First-principles data

Compound	Space group	System	expt.	Method	Atomic volume [Å^3/atom]
Tm2YScO6	P-1	-	-	GGA-PBE	13.9
MgS	Pm-3n	-	MgS (Fm-3m): volume = 17.61 Å³/atom (diffraction)	r²SCAN	27.8
LaZn2	Imma	-	volume = 23.00 Å³/atom (diffraction)	GGA-PBE	22.5
RbNaO	P4/nmm	-	-	r²SCAN+rVV10	17.4
NbOBr2	C2	-	-	r²SCAN+rVV10	22.8
pyrochlore-type NiF3	-	-	-	r²SCAN+U	15.0
Ca2MgMoO6	P21/c	-	-	r²SCANh	11.4
RbCoGe2O6	R3	-	-	r²SCAN+rVV10	14.1
LaNiSb	P63/mmc	no spin	-	r²SCAN	23.8
InNbO3	C2/m	-	-	GGA-PBE	20.1
SrSi(BO3)2	R-3	-	-	GGA-PBE	10.5
AgCuS4	P2/m	-	-	r²SCAN+rVV10	17.9
NaZnSb	Pnma	-	NaZnSb (P4/nmm): volume = 24.61 Å³/atom (diffraction)	GGA-PBE	24.2
Li4Ti3Cl8	R3m	no spin	-	r²SCAN	17.6
CdSi4P4Cl2	P-3m1	-	-	r²SCAN	22.6
NCl5	R3m	-	-	rev-vdW-DF2	24.1
K3AsS3	P213	-	-	r²SCAN+rVV10	28.7
YOsP	Pnma	-	-	r²SCAN	17.1
Tl3MnI5	I4/mcm	-	-	r²SCAN+U	39.2
HfWS	P4/nmm	-	-	r²SCAN+rVV10	17.3
ZnMn2FeO4	Cmmm	-	-	r²SCAN+U	10.5
BaPb2Cl6	P-62c	-	-	r²SCAN+rVV10	26.1
LiMnO(PO4)	P-1	-	-	r²SCAN+U	9.9
Ba2Mo5O10	P-1	-	-	r²SCAN+U	15.8